DFT results

With PBE+D3(BJ), we obtain for Mo1 Re1 S2 Se2 in Cm an average interlayer spacing of 6.177 angstrom.
With PET-OMat-S (machine-learned potential), we obtain for ordered W0.5Mo0.5N in I4mm a bulk elastic modulus of 227 GPa.
With GGA-PBEsol, we obtain for fcc Ni (001) (t_film = 8.7 Å) (remark: doubtful) a magnetic moment per atom of 0.70 μB/atom.
Calculations on Cd substituting for Al (next to 1 Co) in CoAg3Al6 in P3m1 (1 in 18) with GGA-PBE yield a substitution energy of 0.31 eV.
With r²SCAN, we obtain for rock-salt CdO a Hill shear modulus of 53.28 GPa, a Young's modulus E in the Hill approximation of 142.8 GPa, a single-crystal elastic constant C11 of 222.3 GPa, a single-crystal elastic constant C12 of 112.7 GPa, a single-crystal elastic constant C44 of 52.29 GPa and a Poisson's ratio ν_H in the Hill approximation of 0.341.
With r²SCAN, we obtain for the (11-20) surface of LiNbO2 in P63/mmc (5.7 Å film) an average distance from each atom to its closest neighbor of 1.969 angstrom, a separation of the film's two opposite outermost atomic planes of 4.263 angstrom and a minimum interatomic distance of 1.948 angstrom.
Calculations on a (010)-oriented surface of tungsten iridium oxide WIrO4 in Cmmm (t_film = 13.5 Å) with WC (remark: doubtful: it includes the strain energy of another functional's geometry) yield a surface energy of 1.09 J m⁻².
With DFT-LDA, we obtain for a neutral Ti_{Li} center in lithium titanium sulfide LiTi3S6 in P-3m1 (40-atom supercell, elemental reference states) (remark: doubtful: it includes the strain energy of another functional's geometry) a ΔE_f of 0.10 eV.
Calculations on ordered MnSi0.5Ge0.5 (100) in P2_1 (t_film = 13.8 Å) with GGA-PBE yield a workfunction of 4.30 eV.
Calculations on a (010)-oriented surface of Ta-Mo compound TaMo in Cmmm (t_film = 11.6 Å) with DFT-LDA (remark: doubtful: it includes the strain energy of another functional's geometry) yield a surface energy of 3.07 J m⁻².
Calculations on a neutral Va_{Na} center in sodium lithium gold germanide NaLiAu2Ge2 in Imm2 (24-atom supercell, elemental reference states) with GGA-PBE (remark: doubtful: it includes the strain energy of another functional's geometry) yield a ΔE_f of 1.40 eV.
With GGA-PBEsol, we obtain for Ge1 S1 Sn1 Te1 in R3m a V/N of 24.9 A^3/atom.
With PBEsol+D3, we obtain for a neutral Va_{In} center (site 2 of 2) in epsilon-InSe in P-6m2 (periodic cell with 32 atoms) (remark: doubtful: the moment doesn't fit the electron count, so bands are partly filled on this k-mesh) a total spin magnetic moment of the cell of 0.531 μ_B and a largest atomic spin magnetic moment of 0.027 μ_B.
Calculations on a sheet of Bi2 O1 S2 in P4/nmm (thickness of 2 layers) with r2SCAN+D3(BJ) yield a computed E_g of 0.91 eV. In the lab, Bi2 O1 S2 (P4/nmm) shows an optical gap of 0.99 eV (from a Tauc plot that assumes a direct transition, at an unstated temperature, by diffuse reflectance, on a powder).
With MACE-MPA-0 (machine-learned potential), we obtain for the manganese antimonide MnSb in P6_3/mmc a heat of formation of -0.06 eV per atom. Experimentally, it has a formation enthalpy of -27.2 kJ/mol (hexagonal, 298 K).
With r²SCAN, we obtain for a vanadium atom occupying a germanium lattice site in Ge1 O5 Sr1 Ti1 in P2_1/c (substituted fraction x = 1/4) (remark: doubtful: it includes the strain energy of another functional's geometry) a substitution energy of -1.92 eV.
With GGA-PBEsol, we obtain for a (100)-oriented surface of In-Bi compound InBi in P4/nmm (t_film = 14.7 Å) (remark: doubtful) a D(E) averaged from about 0.2 eV below to about 0.2 eV above E_F of 0.506 states/eV per atom.
With GGA-PBE, we obtain for a neutral Va_{Si} center (next to 2 Ge, 3 Si and 5 W) in ordered WGe0.5Si1.5 in Cmmm (periodic cell with 24 atoms) a D(E) averaged from about 0.4 eV below to about 0.4 eV above E_F of 0.323 states/eV per atom.
Calculations on half-Heusler YPtBi (110) (t_film = 11.9 Å) with GGA-PBEsol (remark: doubtful: it includes the strain energy of another functional's geometry) yield a surface energy of 1.17 J m⁻².
With GGA-PBE, we obtain for the (100) surface of HfO2 in P42/nmc (10.8 Å film) a computed E_g of 3.85 eV. In experiments on bulk HfO2 (phase not stated), the band gap is 5.68 eV (approximate value).
Calculations on Y2TaNbO8 in C2 with PBE0@PBE yield a computed maximum bandgap in the neighbourhood of the Fermi energy of 6.366 eV and a computed E_gap (HOMO-LUMO) of 6.366 eV.
With PBE0, we obtain for the magnesium indium aluminum oxide MgInAlO4 in R3m a computed E_g of 4.78 eV.
Calculations on a neutral S-on-Ge antisite in GeS2 in I-42d (24-atom cell) with HSE06@PBE yield a computed maximum bandgap in the neighbourhood of the Fermi energy of 1.626 eV and a computed E_gap (HOMO-LUMO) of 1.626 eV. As measured, undoped GeS2 (amorphous) has an optical gap of 3.07 eV (298 K, Tauc gap).
With DFT-LDA, we obtain for a neutral In_{Al} center (site 2 of 2) in indium gallium aluminum oxide InGaAl2O6 in R3 (40-atom supercell, elemental reference states) (remark: doubtful: it includes the strain energy of another functional's geometry) a ΔE_f of 4.42 eV.